Calculated properties

- TiFe₄Au [F-43m, #216]: EAM (force field) isotropic shear modulus μ (Hill approximation) 78.30 GPa, Young's modulus (Voigt–Reuss–Hill average) 206.6 GPa, second-order elastic constant C11 280.3 GPa, second-order elastic constant C12 145.6 GPa, second-order elastic constant C44 86.57 GPa, largest normal-mode wavenumber at the simulation cell's Brillouin-zone center 426.9 cm^-1
- CaMg2Ag3 [P4/mmm]: rMS-RPBEl volume per atom 20.9 Å^3/atom
- Mg₂SnS₃O [Cm, #8]: HSE06 hybrid DFT computed band gap 1.33 eV
- Al₄Si [I4/m, #87]: MACE-MPA-0 (machine-learned potential) formation energy per atom 0.08 eV/atom
- Heusler ScCu₂In, (001) in-plane biaxial strain of +1%: DFT-LDA volume per atom 15.3 Å^3/atom [measured: unstrained ScCu2In (Fm-3m): volume = 16.09 Å³/atom (diffraction)]
- AgCuSb [F-43m, #216], (001) in-plane biaxial strain of -1.5%: r2SCAN meta-GGA D(E) averaged from about 0.2 eV below to about 0.2 eV above E_F 0.331 states/eV per atom, average v_F 10.04 10⁵ m/s, elastic strain energy 1.994 meV per atom, average in-plane stress (σ_xx + σ_yy)/2 (tensile > 0) -1.335 GPa
- NaLiCdO2 [C2/m]: DFT (PBEsol) volume per atom 12.9 Å^3/atom
- BaIn₂ [Imma, #74], (001) in-plane biaxial strain of -1.5%: r2SCAN meta-GGA D(E) averaged from about 0.2 eV below to about 0.2 eV above E_F 0.204 states/eV per atom, elastic strain energy 2.981 meV per atom, average in-plane stress (σ_xx + σ_yy)/2 (tensile > 0) -0.982 GPa